ordered spinel Li2NiGe3O8: theory against experiment

### Volume
| source | value | notes |
|---|---|---|
| r2SCAN+U | 9.8 Å³/atom | calculated |
| experiment | 9.84 Å³/atom | diffraction |
| experiment | 9.78 Å³/atom | diffraction |